Computed values

| compound | symmetry | case | method | remark | result | experimental value |
|---|---|---|---|---|---|---|
| Hg1 Sn4 | P6/mmm | - | r²SCAN, from the Fermi surface | - | ⟨ω$_p$⟩ 8.54 eV | - |
| Hg2Zn3S5 | C2 | - | r²SCANh | - | computed E$_g$ 1.87 eV | - |
| O4 V1 W1 | Cmmm | - | r²SCAN+U | - | mass per unit volume 7.57 g/cm³; E$_{hull}$ (compound itself excluded from the hull) -20 meV/atom | - |
| Cu1 K3 Si2 Sn2(120) | Pmmn | - | r²SCAN | may be polar | surface energy γ 0.36 J m-2 | - |
| B1 F7 S1 | R3 | - | an optimally tuned hybrid | - | computed E$_g$ 11.64 eV | - |
| Ba2Ti2Fe2As4O | I4/mmm | - | r²SCAN, from the optical spectrum | - | free-carrier plasma energy 2.07 eV | plasma energy = 2.68 eV (roughly, in the basal plane, at 300 K, from two-Drude fits to optical conductivity, on a single crystal) |
| As3 Ge2 Si1 | C2/m | - | r²SCAN+rVV10 | - | mass per unit volume 4.71 g/cm³; E$_{hull}$ (compound itself excluded from the hull) 7 meV/atom; cohesive energy E$_c$ 3.75 eV per atom | - |
| In14 Mg3 N24 Sn3 Y4 | P3 | - | r²SCAN | - | computed E$_g$ 0.60 eV | - |
| Bi1 C4 Li4 | R$\bar{3}$m | - | PBEsol | - | mass per unit volume 3.53 g/cm³; E$_{hull}$ (compound itself excluded from the hull) 69 meV/atom; DOS at E$_F$ 0.18 per eV per atom | - |
| Ca4 Nd1 O5 | I4/m | - | r²SCAN | - | lowest plasma energy ħω_p over all polarisations 3.37 eV; intermediate principal plasma energy normalized to the largest 0.85; solar absorption efficiency of a flat surface 54 %; light transmittance τ$_v$ of a layer of thickness 10 nm under daylight illumination 96 %; negative of the ratio of the real to the imaginary part of the permittivity at 633 nm 0.16; power reflection coefficient at 633 nm 30 % | - |
| Be2 C1 Ga1 | P$\bar{3}$m1 | - | r²SCAN | - | ΔE$_f$ 0.00 eV per atom | - |
| Ba1 Ca4 K1 Nb8 O24 Sr2 | Pmmm | - | r²SCAN | - | bulk modulus K 184 GPa | - |
| Ga1 In5 Mg1 | Pbcm | - | r²SCAN | - | intermediate principal plasma energy normalized to the largest 0.97; solar absorption efficiency of a flat surface 11 %; light transmittance τ$_v$ of a layer of thickness 10 nm under daylight illumination 14 %; negative of the ratio of the real to the imaginary part of the permittivity at 633 nm 2.41; power reflection coefficient at 633 nm 89 %; variation of reflectance R with polarisation at 633 nm 3 points | - |
| scheelite-type NaReO$_4$ | - | - | r²SCAN+rVV10 | - | shear modulus 19 GPa; E-modulus 50 GPa | - |
| ZrTaB4 | R-3m | - | r²SCAN | - | computed E$_g$ 0.00 eV | - |
| Ba3Zn2Ga4 | Cmmm | - | a learned potential, harmonic, on a structure that the potential relaxed and DFT didn't | - | lowest Γ-point optical phonon frequency from a machine-learned potential (negative if imaginary) 66 cm-1; maximum phonon frequency at Γ from a machine-learned interatomic potential (no NAC) 179 cm-1; minimum phonon frequency over cell-doubling q-points with a machine-learned interatomic potential (negative values denote imaginary frequencies) 39 cm-1; largest imaginary phonon frequency from a machine-learning potential (given as negative, 0 if none) 0 cm-1; upper limit of the phonon spectrum predicted by an ML potential 184 cm-1; average vibrational frequency calculated with a machine-learned force field 98 cm-1 | - |
| NH4Cl | P-43m | - | rev-vdW-DF2 | - | ΔE$_f$ -0.64 eV per atom | NH4Cl (cubic, Pm-3m): formation enthalpy = -315.4 kJ/mol, or -0.5448 eV/atom (293 K) |
| Bi2 S2 Te1 | Pnma | - | r²SCAN | - | mass per unit volume 6.88 g/cm³; E$_{hull}$ (compound itself excluded from the hull) 43 meV/atom; cohesive energy E$_c$ 2.88 eV per atom | - |
| Ga6 Mg5 O14 | C2/m | - | a fit to the RPA's screening (on r²SCAN's bands) | - | screening wave vector 1.44 Å⁻¹ | - |
| AgCl | P4/nmm | - | HSE06 | - | computed direct gap E$_g$^dir 3.08 eV | AgCl (phase not stated): smallest direct gap = 5.46 eV (4.2 K, exciton peak plus binding energy, optical absorption) |
| Ba1 Mg3 O12 Tl1 V3 | Imma | - | r²SCAN | - | mass per unit volume 4.70 g/cm³; E$_{hull}$ (compound itself excluded from the hull) 22 meV/atom; cohesive energy E$_c$ 5.61 eV per atom | - |
| Ag4 Ba1 Ca1 | P6/mmm | - | r²SCAN | - | net magnetic moment μ 0.00 μ_B/atom | - |
| Hf1 N4 Ti5 | C2/m | - | r²SCAN, for the best-conducting or the mean polarisation | above a zero of ε1 at 3.56 eV that is too damped to count | lowest plasmon resonance energy (max-conductivity or avg. polarization) 16.12 eV | - |
| Al1 Cu1 O5 Sr2 | Ima2 | wavelength: 555, thickness: 200 | r²SCAN | - | lowest plasma energy ħω_p over all polarisations 1.54 eV; intermediate principal plasma energy normalized to the largest 0.99; power reflection coefficient at 555 nm 24 %; negative of the ratio of the real to the imaginary part of the permittivity at 555 nm 0.00; perceptual lightness L* 58; a* -2 | - |